Calculated properties

r²SCAN predicts that Li5Zn2N3 (space group R-3m) has a bulk modulus of 88 GPa. r²SCAN+U gives La2Cu2O5 (space group Pbam) a volume of 12.5 A^3/atom. When La2Cu2O5 (Pbam) is measured, the volume is 12.53 Å³/atom (diffraction). r²SCAN+rVV10 gives In2BiP (space group I-42d) a calculated VBM–CBM gap of 0.00 eV. r²SCAN predicts that Hf9ZrInGa3C6Sb (space group P3m1) has a shear elastic modulus of 96 GPa and a Young's modulus E of 235 GPa. r²SCAN predicts that Mg4VO5 (space group R-3m) has a ρ of 4.04 g cm⁻³, a decomposition energy (negative if stable) of 7 meV per atom and a cohesive energy E_c of 5.40 eV atom⁻¹. r²SCAN gives Ba8Ta14WTcO48 (space group P312) (remark: the magnetic order is undecided) a magnetization M of 0.04 μ_B/atom. r²SCAN predicts that the (010) surface plane of BeSiAsP (space group Cc) has a specific surface energy of 1.09 J/m2. r²SCAN+rVV10 predicts that the (001) surface plane of ZnNiP2S6 (space group P2_1) has a specific surface energy of 0.47 J/m2.